dolomite-type MgCdC2O6 [R-3]
functional: DFT (r2SCAN)
theoretical band-gap energy: 4.42 eV

MnTe [P63/mmc]
functional: HSEsol
remark: not the ground state
largest atomic spin magnetic moment: 4.263 μ_B
experiment: ordered moment = 4.62 μB (for Mn, at 2 K, by neutron diffraction, on a single crystal)